Calculated properties

Crystal & Space group & Theory & Remark & Theoretical E$_{gap}$ [eV] & experiment \\
\hline
BaGaN & Pmma & DFT-HSE06 & - & 0.00 & - \\
CaNiGe2Si & I4mm & DFT-HSE06 & - & 0.00 & - \\
C$_{26}$H$_{12}$N$_4$S$_2$ & P$\bar{1}$ & DFT-HSE06 & - & 1.01 & - \\
Cs$_8$Ni$_3$O$_8$ & C2/m & DFT-HSE06 & - & 2.65 & - \\
ordered Sr$_{0.5}$Ca$_{0.5}$Si$_2$ & P$\bar{3}$m1 & DFT-r2SCAN & - & 0.00 & - \\
Na$_4$HgBr$_4$ & I4/m & DFT-HSE06 & - & 4.94 & - \\
FrRbAg$_2$Po$_2$ & P$\bar{3}$m1 & DFT-HSE06 & - & 0.43 & - \\
ThReBr & P$\bar{3}$m1 & DFT-HSE06 & - & 0.00 & - \\
CsBaTmCl$_6$ & P$\bar{3}$1c & DFT-HSE06 & 4f levels left out & 6.82 & - \\
Sc$_3$RhO$_6$ & R$\bar{3}$ & DFT-HSE06 & - & 3.85 & - \\
BaP$_2$O$_6$ & P2$_1$2$_1$2$_1$ & DFT-HSE06 & - & 7.39 & - \\
LaYS$_3$ & Pnma & DFT-HSE06 & - & 3.26 & LaYS3 (P21/m): band gap 2.0 eV (at an unstated temperature) \\